Calculated properties

With PET-OMAD-S (machine-learned potential), we obtain for KNaTeBr6 (space group P312) a V/N of 35.9 Å³ per atom. With HISS, we obtain for Li5CdCu4 (space group Cmmm, orthorhombic) a V/N of 15.0 Å³ per atom. Calculations on GaAl2BN4 (space group R3m, rhombohedral) with WC yield a calculated minimum direct band gap of 3.380 eV. With rMS-RPBEl, we obtain for B-type Sc2O3 (space group C2/m) (-0.75% uniaxial strain along [001]) a calculated energy band gap of 3.95 eV. In the lab, unstrained Sc2O3 (Ia-3) shows a band gap of 6.3 eV. With DFT-LDA, we obtain for Y2Ni2Ga (space group Immm, orthorhombic) (+1.5% biaxial strain in the (001) plane) a V/N of 17.3 Å³ per atom. With r2SCAN meta-GGA, we obtain for BeInAlS4 (space group I-4, tetragonal) (remark: doubtful) a direction-averaged hole mass m_h (harmonic mean) of 1.937 mₑ. Calculations on ordered AgGe2Sb2.5As0.5 (space group Cm, monoclinic) with r2SCAN meta-GGA yield a formation enthalpy of 0.10 eV atom⁻¹. Calculations on Cs3P (space group P6/mmm, hexagonal) with DFT-LDA yield a formation enthalpy of -0.16 eV atom⁻¹. Calculations on GeSi5C2 (space group Pmm2) (+3.6% uniaxial strain along [100], other dimensions held) with GGA-PBEsol (remark: without LO-TO splitting) yield a highest Γ-point phonon frequency of 627 cm-1. With HSEsol, we obtain for Y2Ag2Te (space group P-6m2, hexagonal) (remark: without LO-TO splitting) a highest Γ-point phonon frequency of 218 cm-1. With Stillinger-Weber (force field), we obtain for ordered Cd0.8Hg0.2Te (space group R3m, rhombohedral) (+1.5% shear strain between [11-20] and [0001]) an E_strain of 0.405 meV per atom and a shearing stress (τ) of 0.253 GPa. Calculations on Ti5MoSi2 (space group P-4m2, tetragonal) with HSE06 hybrid DFT (remark: doubtful: it includes the strain energy of another functional's geometry) yield a formation enthalpy of -0.45 eV atom⁻¹. Calculations on NaSr2AsO (space group P4/mmm, tetragonal) with r²SCAN+rVV10 yield a formation enthalpy of -1.84 eV atom⁻¹. With GGA-PBEsol, we obtain for MgSc2Al (space group Fm-3m, cubic) (on the lattice of MgY2Al) an electron-phonon coupling constant λ of 0.225 and a conduction-electron mean free path at 300 K of 6.266 nm. With GGA-PBEsol, we obtain for BaCaZn2Al2 (space group P-3m1) (remark: without LO-TO splitting) a highest Γ-point phonon frequency of 273 cm-1. With GGA-PBEsol, we obtain for Sc4SnN2Se (space group P-6m2, hexagonal) (on the lattice of Sc4SnC2Se) (remark: doubtful) a phonon-limited resistivity along the c axis at 300 K of 432.8 μΩ·cm. With MACE-MPA-0+D3(BJ) (machine-learned potential), we obtain for barium zincate (space group P3121, trigonal) a V/N of 17.2 Å³ per atom. In the lab, it shows a volume of 16.84 Å³/atom (diffraction). With r2SCAN meta-GGA, we obtain for TiIr (space group Cmmm) a formation enthalpy of -0.96 eV atom⁻¹. Calculations on CuY3N2S2 (space group P-4m2, tetragonal) with mTASK yield a calculated energy band gap of 1.54 eV. Calculations on Pt3B (space group P6322, hexagonal) with r2SCAN meta-GGA yield a V/N of 13.7 Å³ per atom. With PBEsol0, we obtain for LiBO2 (space group C2/c) a calculated minimum direct band gap of 8.447 eV. Experimentally, LiBO2 (P21/c) has an optical gap of 7.56 eV (vacuum-UV transmission cutoff). With MGGAC, we obtain for Nb3Ta4Mo (space group P4/mmm, tetragonal) a calculated energy band gap of 0.00 eV. With optB88-vdW, we obtain for SrGe2P2 (space group C2/m) an electronic density of states near the Fermi level (within about 0.4 eV) of 0.083 states/eV per atom. With DFT-LDA, we obtain for Cd3Sn3S4Se2 (space group P3m1, trigonal) (on the lattice of Pb3Sn3S4Se2) a calculated minimum direct band gap of 0.466 eV.